HSE12s gives a (112̄0)-oriented VHfNbC₃ surface in P3m1 (film 4.7 angstroms in thickness) an E_vac − E_F of 3.90 eV.
GGA-PBEsol predicts that Fe substituting for Nb (FeNb) (site 2 of 2) in a sheet of Nb₂Mo₃Se₁₀ (substitution level 1/4) has a unit-cell parameter a of 3.293 Å, a b of 14.36 Å, a vertical distance between the top and bottom atoms of 3.434 Å, a mean distance between the dopant and its 6 nearest neighbours of 2.411 Å and a ΔA_atom/A_atom of -2.108 %.
HSE06 gives Ba₃Si₂As₄ in C2/c a computed direct band gap of 1.461 eV.
HSE06 gives P substituting for S (PS) (site 4 of 4) in a sheet of Hf₃TiS₄Se₄ (substitution level 1/12) a computed maximum gap around the Fermi energy of 0.976 eV and a computed energy gap between occupied and unoccupied states of 0.000 eV.
PET-OMat-S (machine-learned potential) gives a neutral Ba vacancy in Ba2SrHf2O7 in I4/mmm (24-atom cell, from the pure elements) a formation energy E_f of 7.71 eV.
r²SCAN gives Co substituting for Ni (Co_Ni) in V₇Ni in I4/mmm (substitution level 1/4) a density of electronic states g(E) within roughly 0.4 eV on either side of the Fermi level of 1.063 states/eV per atom.
PET-OMAD-S (machine-learned potential) predicts that Li substituting for Cu (LiCu) (next to 4 Ag and 8 Al) in AgCu₃Al₁₂ in Fmmm (substitution level 1/6) has a substitution energy E_sub of -0.18 eV.
HISS predicts that a sheet of CrSCl in P3m1 (3 layers) has a magnetic moment of 1.00 μB per atom.
GGA-PBEsol predicts that a (100)-oriented CdSnWO₆ surface in P4₂nm (film 9.7 angstroms in thickness) has an E_vac − E_VBM of 7.57 eV.
GGA-PBEsol predicts that ScIrCoGa in F4̄3m has an enthalpy of formation of -0.63 eV atom⁻¹.
rev-vdW-DF2 gives HfTi₄C₂N₃ in C2/m a density of electronic states g(E) within roughly 0.4 eV on either side of the Fermi level of 0.332 states/eV per atom.
HSE06 predicts that Yb4Bi3 in I-43d has a density of electronic states g(E) within roughly 0.4 eV on either side of the Fermi level of 0.705 states/eV per atom.
GGA-PBEsol gives Zn substituting for Fe (ZnFe) in FeCo₂Pt in P4/mmm (dopant: Zn, 25%) a density of electronic states g(E) within roughly 0.4 eV on either side of the Fermi level of 1.130 states/eV per atom, a DOS spin polarization near E_F of -46.34 %, a total magnetic moment per cell of 22.12 Bohr magnetons and a largest single-site spin moment (m_max) of 2.771 Bohr magnetons.
HSE06 predicts that the (100) surface of Na2AgPO4 in I-42m (9.6 Å film) has a computed direct band gap of 2.662 eV.
PET-OMat-S (machine-learned potential) predicts that Lu substituting for In (LuIn) in B2 PdIn (substitution level 1/16) has a substitution energy E_sub of -1.48 eV.
r²SCAN predicts that Sn substituting for Mg in Heusler MgNi2In in Fm-3m (1 in 8) has a density of electronic states g(E) within roughly 0.4 eV on either side of the Fermi level of 0.564 states/eV per atom.
MACE-MPA-0 (machine-learned potential) predicts that a neutral Sb interstitial in Ga2Al3Sb5 in I-4m2 (30-atom cell, from the pure elements) has a formation energy E_f of 2.63 eV.
LDA gives a neutral As-on-P antisite defect (AsP) (site 2 of 2) in In₂PAs in Cc (32-atom cell, chemical potentials of the pure elements) (remark: doubtful: it includes the strain energy of another functional's geometry) a formation energy E_f of -0.04 eV.
vdW-DF-C09 predicts that a (100)-oriented TiCoNiZn surface in I4̄m2 (film 7.7 angstroms in thickness) has an E_vac − E_F of 4.00 eV.
HSE06 predicts that Na substituting for Zr (next to 4 Nb, 4 Zn and 6 Zr) in Zr4NbZn3 in P4/mmm (6.25% Na) (remark: doubtful: it relaxed to a cell whose proportions differ from the given one's by over 8%) has a density of electronic states g(E) within roughly 0.4 eV on either side of the Fermi level of 0.581 states/eV per atom.
rMS-RPBEl predicts that a (001)-oriented CuTa₂O₆ surface in P1̄ (film 11.9 angstroms in thickness) (remark: not the ground state) has a magnetic moment of 0.11 μB per atom.
r²SCAN gives a (101)-oriented Ti₅RhSb₂ surface in I4/mcm (film 4.6 angstroms in thickness) an E_vac − E_F of 4.26 eV.
r²SCAN gives Pt substituting for Co (Pt_Co) in V₂Mn₃CoSi₂ in R3m (substitution level 1/4) a unit-cell parameter a of 3.981 Å, a unit-cell edge length c of 19.50 Å, a mean distance between the dopant and its 8 nearest neighbours of 2.527 Å and a change in average atomic volume of 1.733 %.
DD-PBE0 gives a neutral missing Ba atom (VBa) in NaBa₄CuC₂O₁₀ in I4̄2m (simulation box of 36 atoms) a computed maximum gap around the Fermi energy of 3.472 eV, a computed energy gap between occupied and unoccupied states of 3.472 eV, a total magnetic moment per cell of 2 Bohr magnetons and a largest single-site spin moment (m_max) of 0.527 Bohr magnetons.
r²SCAN gives a thin (010)-oriented layer of IrAsTe (ca. 12 Å thick, outermost tellurium exchanged for selenium) a computed direct band gap of 1.101 eV.
PBEsol+DMFT gives a (100)-oriented HfTi₂Ga₂ surface in P4/mbm (film 7.2 angstroms in thickness) a computed electronic band gap of 0.00 eV.
HSE06 predicts that a (010)-oriented CdZn₃S₃Se surface in Cm (film 3.9 angstroms in thickness) has an average distance from each atom to its closest neighbor of 2.301 Å, a vertical distance between the film's topmost and bottommost nuclei of 2.440 Å and a separation of the closest pair of atoms of 2.256 Å.
N12 predicts that a (100)-oriented SrAuZnSi₂ surface in I4̄m2 (film 8.5 angstroms in thickness) has an E_vac − E_F of 3.32 eV.
PET-OMat-S+D3(BJ) (machine-learned potential) predicts that a neutral Sn-on-Li antisite defect (SnLi) in LiSnAs in R3̄m (24-atom cell, chemical potentials of the pure elements) has a formation energy E_f of 2.11 eV.
In the lab, undoped CdSnO3 (Pnma) shows a band gap of 3.0 eV (powder). r²SCAN predicts that Ta substituting for Sn (TaSn) in orthorhombic perovskite CdSnO₃ (dopant: Ta, 25%) has a computed maximum gap around the Fermi energy of 1.959 eV and a computed energy gap between occupied and unoccupied states of 0.000 eV.
SevenNet-0 (machine-learned potential) predicts that a (110)-oriented ZrTiMoPd surface in F4̄3m (film 6.8 angstroms in thickness) has a surface formation energy of 1.76 J/m2.
r²SCAN+SOC predicts that In substituting for Mg (InMg) in MgPtCu₄ in F4̄3m (substitution level 1/4) (remark: doubtful) has a substitution energy E_sub of 0.61 eV.